At the PBE level, YGa₃InN₅ (space group Imm2) shows a calculated band-gap energy of 0.78 eV.
At the PBE level, HfTi₃N₄ (space group Pm3̄m) shows a calculated band-gap energy of 0.00 eV.
At the HSE06@PBE level, Pb3S2Se (space group Cm) shows a calculated band-gap energy of 0.79 eV.
According to HSEsol, alpha-PbO2-type SiO₂ has a calculated lowest direct bandgap of 7.655 eV. In experiments on SiO2 (P42/mnm), the optical gap is 8.75 eV (single crystal, 290 K, optical absorption threshold).
At the r2SCAN+rVV10 level, Al₂SeS (space group P3m1) (at 4.5 GPa) shows an electron band mass of 0.77 m0.
According to PBE, RhCuAl4 (space group I422) (+2% uniaxial strain along [110], other dimensions held) has a density of states within about 0.2 eV of the Fermi energy of 0.412 states/eV per atom, a strain-induced change in total energy of 3.360 meV/atom and a longitudinal stress in uniaxial tension (+) or compression (−) of 3.433 GPa.
At the PBEsol level, Ti3CoSi4 (space group Pm) shows a density of states within about 0.2 eV of the Fermi energy of 0.581 states/eV per atom.
At the LAK level, Zr₅C₂N₃ (space group R3̄m) shows a ΔHf of -1.54 eV atom⁻¹.
According to PBE, YN (space group Fm-3m) (on the lattice of InN) (remark: doubtful) has a density of states within about 0.2 eV of the Fermi energy of 0.022 states/eV per atom.
At the PBE+rVV10L level, Hg₄TeO₇ (space group F4̄3m) shows a density of states within about 0.4 eV of the Fermi energy of 0.275 states/eV per atom.
According to PBE+U, Co₂ReCrO₆ (space group R3) has a magnetization M of 0.10 μB per atom.
At the PBE level, LiBaBi (space group P-62m) shows a ΔHf of -0.80 eV atom⁻¹.
According to GW (G₀W₀@PBEsol), Ga₂AlSb₃ (space group I4̄m2) has a calculated band-gap energy of 0.99 eV.
At the PBEsol level, B2 AlRh (space group Pm-3m) shows an atomic volume of 13.1 Å³ per atom.
At the r2SCAN level, cubic SrTiO₃ (space group Pm3̄m) (biaxial ε∥ = -3%, (111) plane) shows an electron band mass of 0.57 m0. When SrTiO3 (Pm-3m) is measured, the electron mass is 1.5 mₑ (a cyclotron mass, at a low temperature, by quantum oscillations, on electron-doped single crystals).
According to PBE, WNiSi (space group Amm2) (at 12 GPa) has a calculated band-gap energy of 0.00 eV.
At the PBEsol level, Ti₇IrSi₈ (space group Pm) (+1% biaxial strain in (001), no Poisson relaxation) shows a density of states within about 0.4 eV of the Fermi energy of 0.502 states/eV per atom, a strain-induced change in total energy of 3.136 meV/atom and a direction-averaged in-plane stress σip (positive for tension) of 3.731 GPa.
At the PBE level, ScAlB₂N₄ (space group Pm) shows an average distance from the Sc site to its 4 nearest neighbors of 2.114 angstrom.
According to EAM (force field), W₂Ni (space group Fm3̄m) has an isotropic shear modulus μ (Hill approximation) of 40.31 GPa, an E_Hill of 113.1 GPa, a stiffness matrix element C11 of 252.5 GPa, a stiffness matrix element C12 of 165.0 GPa, a stiffness matrix element C44 of 38.17 GPa and a Poisson's ratio from the Hill-averaged bulk and shear moduli of 0.403.
At the HSE06 level, Li₂O (space group Pn3̄m) shows a calculated band-gap energy of 4.14 eV. When Li2O (Fm-3m) is measured, the band gap is 8.0 eV.
According to AM05, KZnAs (space group P6₃mc) has a ΔHf of -0.31 eV atom⁻¹.
At the PBEsol level, θ-Al₂O₃ shows a directional harmonic mean hole mass ⟨1/mh*⟩⁻¹ of 4.048 m0.
At the PBEsol level, a 2D form of WVS₄ (strained +3% along both in-plane axes) shows a density of states within about 0.2 eV of the Fermi energy of 0.461 states/eV per atom, a strain-induced change in total energy of 22.35 meV/atom and an avg. in-plane σ2D (tension > 0) of 4.249 N/m.
According to r2SCAN, InLi₃O₂ (space group Cmme) has a mass per unit volume of 3.311 g/cc, a mean NN distance of 1.882 angstrom, a unit cell dimension a of 5.705 angstrom, a b-axis length of 6.043 angstrom, a unit cell dimension c of 9.754 angstrom and an average distance from the Li site to its 2 nearest neighbors of 1.805 angstrom.